| Compound | Symmetry | Case | Functional | Remark | Result | measured |
|---|---|---|---|---|---|---|
| CoB | Pnma | at 10 GPa | PBEsol | doubtful | N(E) within ~0.2 eV of EF 0.171 states/eV per atom | - |
| Ge3Sn | R3m, No. 160 | - | r²SCAN | - | N(E) within ~0.2 eV of EF 0.035 states/eV per atom | - |
| Au2NiPd2Pt3 | Fmm2, No. 42 | +1.5% biaxial strain in the (010) plane | PBE | - | N(E) within ~0.2 eV of EF 1.397 states/eV per atom; spin polarization near the Fermi level -44.96 %; maximum atom-resolved spin moment 0.855 μ_B; elastic strain energy 6.810 meV/atom; average in-plane stress (tensile positive) 4.256 GPa | - |
| In2STe2 | R3m, No. 160 | - | PBE+D3(BJ) | - | N(E) within ~0.2 eV of EF 0.300 states/eV per atom | - |
| CdPbS2 | P4/mmm, No. 123 | on the lattice of MgPbS2 | PBE | - | N(E) within ~0.2 eV of EF 0.131 states/eV per atom | - |
| CoSe | P63/mmc, No. 194 | on the lattice of TiSe | PBEsol | - | N(E) within ~0.2 eV of EF 1.679 states/eV per atom; average band velocity magnitude at EF 1.683 10⁵ m/s; spin polarization near the Fermi level -54.22 %; maximum atom-resolved spin moment 0.861 μ_B | - |
| Mo2ReS6 | Cm, No. 8 | - | revTPSS | - | N(E) within ~0.2 eV of EF 0.472 states/eV per atom | - |
| AgCuNiSn | F-43m, No. 216 | - | TPSS | - | N(E) within ~0.2 eV of EF 0.447 states/eV per atom; average band velocity magnitude at EF 7.329 10⁵ m/s | - |
| Ru2CTe | Pmn21 | - | PBE | - | N(E) within ~0.2 eV of EF 0.584 states/eV per atom | - |
| Cd2Y | P6/mmm, No. 191 | +4.5% biaxial strain in the (11-20) plane | PBE | - | N(E) within ~0.2 eV of EF 0.805 states/eV per atom; average band velocity magnitude at EF 4.885 10⁵ m/s; elastic strain energy 29.72 meV/atom; average in-plane stress (tensile positive) 3.987 GPa | - |
| CuGaO2 | Cmc21, No. 36 | at 10 GPa | PBEsol | doubtful | N(E) within ~0.2 eV of EF 0.076 states/eV per atom | - |
| rock-salt NZr | - | - | PBE | - | N(E) within ~0.2 eV of EF 0.328 states/eV per atom; average band velocity magnitude at EF 10.30 10⁵ m/s | - |
| BaNbO3 | Pm-3m, No. 221 | on the lattice of EuNbO3 | r²SCAN | doubtful | N(E) within ~0.2 eV of EF 0.228 states/eV per atom | - |
| HfO6RuSr2 | C2/m, No. 12 | +1.5% biaxial strain in the (001) plane | r²SCAN | - | N(E) within ~0.2 eV of EF 0.233 states/eV per atom; spin polarization near the Fermi level -100 %; maximum atom-resolved spin moment 1.464 μ_B; elastic strain energy 4.017 meV/atom; average in-plane stress (tensile positive) 3.440 GPa | - |
| O2PbSeSn | P4/mmm, No. 123 | - | PBEsol | doubtful | N(E) within ~0.2 eV of EF 0.120 states/eV per atom | - |
| CuFe | P-6m2 | - | PBEsol | - | N(E) within ~0.2 eV of EF 0.800 states/eV per atom; average band velocity magnitude at EF 3.793 10⁵ m/s; spin polarization near the Fermi level -32.73 %; maximum atom-resolved spin moment 2.265 μ_B | Fe0.5Cu0.5 (alloy, Fm-3m): ordered moment = 2.35 μB (for Fe, low-temperature saturation magnetization) |
| C2GeSi2Sn | Cm, No. 8 | +0.75% biaxial strain in the (100) plane | LDA | - | N(E) within ~0.2 eV of EF 0.089 states/eV per atom; elastic strain energy 1.546 meV/atom; average in-plane stress (tensile positive) 2.247 GPa | - |
| C3GeSn4 | P3m1, No. 156 | -2.4% biaxial strain in the (11-20) plane | LDA | - | N(E) within ~0.2 eV of EF 0.134 states/eV per atom; elastic strain energy 13.70 meV/atom; average in-plane stress (tensile positive) -5.328 GPa | - |
| HfN2Zr | Pmmn, No. 59 | +2% biaxial strain in the (001) plane | SCAN | doubtful | N(E) within ~0.2 eV of EF 0.275 states/eV per atom | - |
| MoPtS4 | P-6m2, No. 187 | - | rev-vdW-DF2 | - | N(E) within ~0.2 eV of EF 0.514 states/eV per atom | - |
| CoPd | R-3m, No. 166 | at 3 GPa | LDA (VWN) | - | N(E) within ~0.2 eV of EF 1.100 states/eV per atom; average band velocity magnitude at EF 3.555 10⁵ m/s; spin polarization near the Fermi level -73.20 %; maximum atom-resolved spin moment 1.871 μ_B | CoPd (phase not stated) at ambient pressure: ordered moment = 2 μB (for Co, neutron diffraction) |
| Pt5TlSi | P4/mmm | - | AM05 | - | N(E) within ~0.2 eV of EF 0.463 states/eV per atom | - |
| CdO2Sn | P4/nmm, No. 129 | on the lattice of SnGeO2 | rev-vdW-DF2 | doubtful | N(E) within ~0.2 eV of EF 0.137 states/eV per atom | - |
| CsCl-type YZn | - | -2% biaxial strain in the (111) plane | r²SCAN | - | N(E) within ~0.2 eV of EF 0.924 states/eV per atom; average band velocity magnitude at EF 3.655 10⁵ m/s; elastic strain energy 8.598 meV/atom; average in-plane stress (tensile positive) -3.146 GPa | - |